{"formula": "Al₃Ga₃P₂As₂Sb₂", "sg": "Pc", "case": "m/n superlattice, m = 2, n = 2", "xc": "PBEsol", "volume [Å³/atom]": 23.8}
{"formula": "cubic perovskite barium titanate", "xc": "PBE", "volume [Å³/atom]": 13.2, "measured": "volume 12.89 Å³/atom (diffraction)"}
{"formula": "cubic perovskite barium stannate", "xc": "PET-OMAD-S (machine-learned potential)", "volume [Å³/atom]": 14.0, "measured": "volume 13.87 Å³/atom (diffraction)"}
{"formula": "zinc-blende SiGe", "sg": "F-43m", "case": "1 + 1 superlattice", "xc": "PBEsol", "volume [Å³/atom]": 21.2}
{"formula": "MnFeCo₂", "sg": "Immm", "xc": "PBE", "volume [Å³/atom]": 11.6}
{"formula": "PdPtGeSi", "sg": "Pc", "case": "2 + 2 superlattice", "xc": "PBE", "volume [Å³/atom]": 16.0}
{"formula": "Pd2Cu2InSnBi2", "sg": "P3m1", "case": "2 + 2 superlattice", "xc": "PBEsol", "volume [Å³/atom]": 20.2}
{"formula": "In3AlAs2P2", "sg": "Cm", "case": "2 + 2 superlattice", "xc": "revPBE", "volume [Å³/atom]": 27.2}
{"formula": "Sr₂BiTaO₆", "sg": "Amm2", "xc": "MACE-MPA-0 (machine-learned potential)", "volume [Å³/atom]": 24.3}
{"formula": "NiAgCu₂", "sg": "P4/mmm", "xc": "SevenNet-0 (machine-learned potential)", "volume [Å³/atom]": 13.1}
{"formula": "ordered ZnAl₀.₅In₀.₅PS", "sg": "R3m", "case": "m/n superlattice, m = 1, n = 1", "xc": "BLYP", "volume [Å³/atom]": 23.5}
{"formula": "Y₄SbBi₃", "sg": "Pm3̄m", "xc": "PBE", "volume [Å³/atom]": 31.2}
{"formula": "In2GaAlAs2P2", "sg": "Cm", "case": "4 + 4 superlattice", "xc": "PET-OMat-S (machine-learned potential)", "volume [Å³/atom]": 25.0}
{"formula": "ordered K₀.₅Na₀.₅HO", "sg": "Pm", "xc": "RPBE", "volume [Å³/atom]": 16.4}
{"formula": "rock-salt hafnium nitride", "xc": "LDA", "volume [Å³/atom]": 11.2, "measured": "volume 11.53 Å³/atom (diffraction)"}
{"formula": "Pb₄MnFeSe₄Te₂", "sg": "P3m1", "case": "m/n superlattice, m = 1, n = 1", "xc": "PBEsol", "volume [Å³/atom]": 26.0}
{"formula": "ordered Mg₀.₅Cd₀.₅Te", "sg": "P4̄m2", "xc": "PET-MAD-S 1.6+D3(BJ) (machine-learned potential)", "volume [Å³/atom]": 33.7}
{"formula": "InZnSiN₃", "sg": "Cc", "xc": "r²SCAN", "volume [Å³/atom]": 11.8}
{"formula": "PdPtNi₂Zn₄", "sg": "Pmmm", "case": "m/n superlattice, m = 2, n = 2", "xc": "PBE", "volume [Å³/atom]": 13.3}
{"formula": "PbSnSTe", "sg": "R3m", "xc": "PBE", "volume [Å³/atom]": 30.0}
{"formula": "Hf₃Zr₃AlSn", "sg": "R3", "case": "m/n superlattice, m = 1, n = 1", "xc": "PET-OMat-S (machine-learned potential)", "volume [Å³/atom]": 21.5}
{"formula": "CoNiAs2", "sg": "P-3m1", "xc": "PBE", "volume [Å³/atom]": 14.1}
{"formula": "diamond-cubic germanium", "sg": "Fd3̄m", "xc": "PET-OMat-S (machine-learned potential)", "volume [Å³/atom]": 24.0, "measured": "volume 22.63 Å³/atom (diffraction)"}
{"formula": "ordered Ru₂ZnSn₀.₅Ge₀.₅", "sg": "P4/mmm", "case": "m/n superlattice, m = 3, n = 3", "xc": "PBEsol", "volume [Å³/atom]": 14.0}